First-principles data

r2SCAN run on WVS4, sheet, +3% biaxial strain in its plane finished: N(E) within ~0.2 eV of EF = 0.422 states/eV per atom
PBEsol+D3 run on Mg2SnGeN4 in Pc finished: hole conductivity effective mass (directional harmonic mean) = 0.497 m_0
SevenNet-l3i5 (machine-learned potential) run on AgRu3Si2 in P6/mmm finished: modulus of rigidity (Hill average) = 40.65 GPa, E_VRH = 114.0 GPa, elastic stiffness constant C11 = 224.2 GPa, elastic stiffness constant C12 = 170.3 GPa, elastic stiffness constant C13 = 181.7 GPa, elastic stiffness constant C33 = 246.3 GPa
PBEsol run on SrCo2P2 in I4/mmm finished: N(E) within ~0.2 eV of EF = 0.717 states/eV per atom, spin polarization near the Fermi level = 27.90 %, maximum atom-resolved spin moment = 0.313 μB
PET-OMAD-S (machine-learned potential) run on ordered Ta0.5Nb0.5Bi in Pc (remark: without LO-TO splitting) finished: highest optical phonon frequency at Γ = 219 cm-1
PBEsol run on SnVN2 in R-3m, on the lattice of PbVN2 (remark: doubtful) finished: N(E) within ~0.2 eV of EF = 0.332 states/eV per atom
r2SCAN+D3(BJ) run on NbReS2Se2 in P-6m2, under biaxial strain of +3% in the (0001) plane, other dimensions fixed finished: N(E) within ~0.2 eV of EF = 0.675 states/eV per atom, energy difference ΔE with respect to the unstrained lattice = 26.20 meV per atom, average in-plane stress (σxx + σyy)/2 (tensile > 0) = 6.819 GPa
r2SCAN run on B2 VRu, +1% biaxial strain parallel to (001) finished: volume per atom = 13.5 Å³/atom [experimental value: unstrained VRu (Pm-3m): volume 13.50 Å³/atom (diffraction)]
r2SCAN run on Ag2CoSn in Fm-3m finished: E_form = 0.44 eV/atom
PBE run on La2RuVO6 in P4/mmm, pressure: 2.5 GPa (remark: doubtful) finished: N(E) within ~0.2 eV of EF = 0.485 states/eV per atom, maximum atom-resolved spin moment = 1.286 μB
r2SCAN+D3(BJ) run on ZrSSe in P3m1 finished: average electron effective mass = 0.62 m_0
r2SCAN run on omega-phase Ti finished: volume per atom = 17.0 Å³/atom [experimental value: Ti (P63/mmc): volume 17.64 Å³/atom (diffraction)]
PBEsol run on Y2In3GaN6 in Pmm2, pressure: 4 GPa finished: volume per atom = 12.5 Å³/atom
revPBE run on SnGeSi4N8 in Pm finished: average electron effective mass = 0.45 m_0
SevenNet-l3i5 (machine-learned potential) run on TiSiC2 in P6_3mc finished: bulk modulus = 166 GPa
AM05 run on InAlO3 in R3m finished: wavenumber of the lowest-lying optical phonon at the Brillouin zone centre (negative if imaginary) = 177.9 cm-1
LDA run on PbCdTe2 in R-3m finished: volume per atom = 29.5 Å³/atom
PBEsol run on Al3SbAs2 in P3m1 (remark: doubtful) finished: mean electronic dielectric constant ε∞ = 10.69, orientationally averaged refractive index in the long-wavelength limit = 3.270
PBE run on ordered W0.75Mo0.25 in P2/m finished: E_form = 0.00 eV/atom
LDA run on spinel Mg2VO4, sheared by +2.4% between the [001] and [110] axes finished: net spin moment = 0.14 Bohr magnetons per atom
r2SCAN run on CsHgAs3O6 in R3 (remark: doubtful) finished: average electron effective mass = 1.02 m_0
PBE run on In2NP in R3m finished: E_form = 0.10 eV/atom
PBEsol run on pyrite-type GeO2 finished: longitudinal sound speed in the polycrystalline material = 8.336 km/s, transverse wave speed cT in a polycrystalline solid = 4.808 km/s, θD from the mean sound velocity = 772.1 K [experimental value: GeO2 (amorphous): Debye temperature 307 K (from elastic constants, sound velocities); GeO2 (rutile, P42/mnm): longitudinal speed of sound 8.56 km/s (298 K), transverse speed of sound 4.9 km/s (298 K)]
PBEsol run on ordered Zr0.4Ti0.6N in C2/m, under uniaxial strain of +2% in the [001] direction finished: volume per atom = 10.5 Å³/atom
PBEsol run on YAlSe3 in R3c (remark: doubtful: it includes the strain energy of another functional's geometry) finished: E_form = -1.26 eV/atom
PBEsol run on Nd2Li3Ag in R-3m, under uniaxial strain of +3% in the [0001] direction finished: cell parameter a = 5.513 Å, c-axis length = 15.33 Å, ρ_calc = 5.152 g/cm³, mean nearest-neighbour (NN) spacing = 2.955 Å, shortest Ag nearest-neighbour distance = 3.010 Å, longest Ag bond length in the first coordination shell = 3.225 Å
PET-OMat-S (machine-learned potential) run on Cd7MgSe8 in P3m1 finished: elastic stiffness constant C44 = 14.09 GPa, Poisson's ratio (Voigt–Reuss–Hill average) = 0.344, longitudinal sound speed in the polycrystalline material = 3.617 km/s, transverse wave speed cT in a polycrystalline solid = 1.765 km/s, θD from the mean sound velocity = 191.0 K
rigid-ion Morse (force field) run on GeSi3O8 in C2, -2.25% biaxial strain in the (001) plane finished: volume per atom = 13.7 Å³/atom
PET-MAD-S 1.6 (machine-learned potential) run on rutile WO2 in P4_2/mnm (remark: without LO-TO splitting) finished: highest optical phonon frequency at Γ = 742 cm-1
HSE06 run on HfGe2TiO8 in C2/m, -1% biaxial strain parallel to (010) finished: calculated band gap Eg = 3.13 eV
revTPSS run on InAlPBi in Pmm2 (remark: doubtful: it includes the strain energy of another functional's geometry) finished: E_form = -0.01 eV/atom
MACE-MPA-0 (machine-learned potential) run on Ge3Si2C in P3m1 finished: wavenumber of the lowest-lying optical phonon at the Brillouin zone centre (negative if imaginary) = 72.91 cm-1